DFT results

When Sr2Au3Bi (P21/m) is calculated with DFT-r2SCAN, the mean ε2 of the transitions between bands from 800 to 2500 nm is 21.6, the mean absorption of a small sphere in water from 700 to 1350 nm is 6.6 μm² per μm³ and the mean absorption of a small sphere in water from 400 to 700 nm is 17.4 μm² per μm³.

When 4H-metallic silver is calculated with isotropic Eliashberg theory in r2SCAN, the superconducting temperature by isotropic Eliashberg theory in r2SCAN, with any correction for spin-orbit coupling is 0.0 K.

We ran r2SCAN+rVV10 on K3Cu3Nb2Se8 (C2/c, #15) and found that its volume is 27 Å³/atom.

We ran r2SCAN+rVV10 on the (011) surface of cerussite (PbCO3) (Pnma) and found that its surface energy is 0.5 J/m2.

When AgCd2GaTe4 (I-42m, #121) is calculated with r2SCAN+rVV10, the lattice thermal conductivity along a at 300 K by the Boltzmann equation in r2SCAN is 2.04 W/(m K), the lattice thermal conductivity along b at 300 K by the Boltzmann equation in r2SCAN is 2.04 W/(m K), the lattice thermal conductivity along c at 300 K by the Boltzmann equation in r2SCAN is 2.10 W/(m K), the free path beyond which half of the heat is carried at 300 K by the Boltzmann equation in r2SCAN is 86.9 nm, the mean lattice thermal conductivity with one isotope of each element at 300 K by the Boltzmann equation in r2SCAN is 2.07 W/(m K) and the share of the heat-carrying phonons' scattering that is by four-phonon collisions at 300 K by the Boltzmann equation in r2SCAN is 27.0 %.

When spinel magnesium cobaltite is calculated with DFT-r2SCAN, the density is 5.19 g/cm³, the energy above competing phases is -32 meV/atom and the cohesive energy is 5.06 eV/atom.

When zinc molybdenum oxide (P2/c, #13) is calculated with DFT-r2SCAN, the magnetic moment is 0.0 μB/atom.

When AsSe2 (C2, #5) is calculated with r2SCAN+rVV10, the volume is 26 Å³/atom.

When Ni(BF4)F (C2/c) is calculated with DFT-r2SCAN, the volume is 12 Å³/atom.

We ran r2SCAN+rVV10 on Hg2CdTeSe2 (Cmc2_1, #36) and found that its formation energy is -0.3 eV/atom.

When CaPb2RuO6 (R-3, #148) is calculated with r2SCAN, with independent particles, the film's extinction coefficient k at 365 nm is 0.68 and the film's refractive index n at 365 nm is 2.12.

We ran r2SCAN+rVV10 on the (0001) surface of Nb3Mo3AlSn (R3, #146) and found that its surface energy is 2.8 J/m2.

When Cr5Se8 (C2/m) is calculated with r2SCAN, for the best-conducting or the mean polarisation (remark: above a zero of ε1 at 0.43 eV that is too damped to count), the energy of the lowest plasmon for the best-conducting or the mean polarisation is 20.22 eV.

When α-copper(I) gallium oxide is calculated with r2SCAN with independent particles and HSE06's gap, where absorption reaches 1 per μm (remark: by direct transitions alone, 2.00 eV above the indirect gap), the photon energy at which absorption reaches 1 per μm is 4.45 eV.

We ran DFT-HSE06 on BeCdGe2Sb4 (I-4, #82) and found that its theoretical least direct gap is 0.58 eV and its theoretical band gap with spin-orbit coupling is 0.22 eV.

When DyCuSn (P6_3mc, #186) (wavelength: 231, thickness: 10) is calculated with DFT-r2SCAN, the least plasma energy over polarisations is 1.34 eV, the ratio of the second-greatest to the greatest of the three principal plasma energies is 1, the reflectance at 231 nm is 51 %, the plasmonic quality −ε1/ε2 at 231 nm is 0.47, the lightness L* is 80 and the redness a* is -1.

We ran r2SCAN+U+rVV10 on VB2O4 (C2/c) and found that its magnetic moment is 0.0 μB/atom.

When pyrite-type MgTe2 (Pa-3) is calculated with Boltzmann equation in r2SCAN, the share of the lattice thermal conductivity that is tunnelling between modes at 300 K by the Boltzmann equation in r2SCAN is 2.00 %, the ratio of the best direction's lattice thermal conductivity to the worst's at 300 K by the Boltzmann equation in r2SCAN is 1.00, the lattice thermal conductivity in its worst direction at 300 K by the Boltzmann equation in r2SCAN is 4.01 W/(m K), the mean width of the phonons, as a share of their frequency, at 300 K by the Boltzmann equation in r2SCAN is 1.50 % and the mean lattice thermal conductivity in r2SCAN at 300 K is 4 W/(m K).

Measurements on YOF (R-3m) find a formation enthalpy of -1235 kJ/mol (powder, 298 K, oxide melt drop solution calorimetry). When tetragonal YOF (P4/nmm) is calculated with DFT-r2SCAN, the formation energy is -4.2 eV/atom.

We ran DFT-r2SCAN on the (111) surface of Heusler Pd2MnGe (Fm-3m) and found that its work function is 4.8 eV.

We ran Boltzmann equation in the hybrid HSE06, with Si's mass set to 72.6 on LS2 (Ccc2, #37) (temperature: 300, mass of: Si, mass: 72.6) and found that its share of the lattice thermal conductivity that is tunnelling between modes at 300 K by the Boltzmann equation in HSE06, with one element's mass changed is 6.42 %, its share of the heat-carrying phonons' scattering that is by four-phonon collisions at 300 K by the Boltzmann equation in HSE06, with one element's mass changed is 12.6 %, its free path beyond which half of the heat is carried at 300 K by the Boltzmann equation in HSE06, with one element's mass changed is 73.1 nm, its lattice thermal conductivity along a at 300 K by the Boltzmann equation in HSE06, with one element's mass changed is 7.86 W/(m K), its lattice thermal conductivity along b at 300 K by the Boltzmann equation in HSE06, with one element's mass changed is 6.24 W/(m K) and its lattice thermal conductivity along c at 300 K by the Boltzmann equation in HSE06, with one element's mass changed is 10.92 W/(m K).

We ran Boltzmann equation in r2SCAN+rVV10 on ordered Mg0.25Hg0.25Cd0.5S (I-42m, #121) and found that its share of the lattice thermal conductivity that is tunnelling between modes at 300 K by the Boltzmann equation in r2SCAN is 5.00 %, its ratio of the best direction's lattice thermal conductivity to the worst's at 300 K by the Boltzmann equation in r2SCAN is 1.28, its lattice thermal conductivity in its worst direction at 300 K by the Boltzmann equation in r2SCAN is 1.64 W/(m K), its mean width of the phonons, as a share of their frequency, at 300 K by the Boltzmann equation in r2SCAN is 1.90 % and its mean lattice thermal conductivity at 300 K by the Boltzmann equation in r2SCAN is 1.95 W/(m K).

We ran DFT-HSE06 on CaGe4O9 (C2, #5) and found that its theoretical band gap is 5.2 eV.

When ScPd (Pm-3m, #221) is calculated with a learned potential, Reuss's bound at 300 K, on a structure that the potential relaxed and DFT didn't, the Reuss bulk modulus at 300 K by a learned potential is 119.5 GPa.